hexagonal Ga2S3: calculated and measured properties

### Lattice constant a
| source | value | notes |
|---|---|---|
| r²SCAN | 6.476 Å | calculated |
| PBEsol | 6.407 Å | calculated |
| HSE06 | 6.506 Å | calculated |
| measured | 6.385 Å | diffraction structure determination |

### Lattice constant c
| source | value | notes |
|---|---|---|
| PBEsol | 18.02 Å | calculated |
| HSE06 | 18.14 Å | calculated |
| r²SCAN | 18.14 Å | calculated |
| measured | 18.04 Å | diffraction structure determination |